DFT results

Task: estimate the PET-OMAD-S (machine-learned potential) result for InWO₂ [R3̄m] (remark: without LO-TO splitting).
Answer: maximum zone-center phonon frequency (no LO-TO splitting) 573 cm-1

Task: estimate the DFT-HSE06 result for HfNbTi2O8 [Cmm2] (+1.5% shear strain between [100] and [001]).
Answer: largest local spin magnetic moment μ_spin 0.542 μ_B

Task: estimate the DFT-PBEsol result for an ultrathin sheet of ReMoS₄ (uniaxial ΔL/L_0 = -0.8% along the in-plane direction orthogonal to a shortest lattice vector).
Answer: WF 4.50 eV

Task: estimate the MACE-MPA-0 (machine-learned potential) result for Ru3Ni3P4 [Pmm2] (+1.6% uniaxial strain along [001]).
Answer: V/N 12.8 Å³/atom

Q: What does DFT (LDA) give for BaCaHf₂O₆ [Pm] (+2.25% axial strain in the [010] direction)?
A: The calculated minimum direct band gap is 3.567 eV.

Q: What does DFT-PBEsol give for FeSb₂ [Pnnm] (remark: doubtful)?
A: The N(E) within ~0.2 eV of E_F is 0.455 states/eV per atom.

Q: What does DFT-r2SCAN give for CdZnO₂ [R3̄m]?
A: The transverse wave speed c_T in a polycrystalline solid is 2.654 km/s and the Debye characteristic temperature from elastic data is 396.0 K.

Q: What does PET-MAD-S 1.6 (machine-learned potential) give for Ge₂Si [C2/m] (biaxially strained by +1% in the (001) plane, cell otherwise fixed)?
A: The lowest ω_opt(Γ) (< 0 if imaginary) is 92.27 cm-1.

Task: estimate the PET-OMAD-S+D3(BJ) (machine-learned potential) result for Tl₂Al₂SSe₃ [P3m1].
Answer: V/N 24.7 Å³/atom

Q: What does PET-OMAD-S (machine-learned potential) give for orthorhombic PtSi [Pnma] (biaxially strained by +1% in the (001) plane) (remark: without LO-TO splitting)?
A: The maximum zone-center phonon frequency (no LO-TO splitting) is 412 cm-1.

Q: What does DFT-PBEsol give for HfVO₄ [Cmmm] (biaxially strained by +3% in the (001) plane) (remark: doubtful)?
A: The total energy per atom referenced to zero strain is 18.94 meV per atom.

As measured, YCo5 (P6/mmm) has a volume of 14.02 Å³/atom (diffraction).
Task: estimate the SevenNet-l3i5 (machine-learned potential) result for YCo5 [P6/mmm].
Answer: V/N 13.9 Å³/atom

Q: What does MACE-MPA-0 (machine-learned potential) give for ScAlO₃ [Pm3̄m] (remark: without LO-TO splitting)?
A: The maximum zone-center phonon frequency (no LO-TO splitting) is 845 cm-1.

In experiments on PbHfO3 (Pbam), the volume is 13.97 Å³/atom (diffraction).
Task: estimate the MACE-MPA-0 (machine-learned potential) result for cubic perovskite PbHfO₃ (starting from the Pm-3m structure).
Answer: V/N 14.4 Å³/atom

Task: estimate the DFT-HSE06 result for MgAl₂S₂Se₂ [R3̄m] (biaxially strained by -2.4% in the (0001) plane, cell otherwise fixed).
Answer: calculated VBM–CBM gap 3.21 eV

Q: What does DFT-PBE give for Co₅Ga₃Al₂ [R3̄m]?
A: The heat of formation is -0.39 eV atom⁻¹.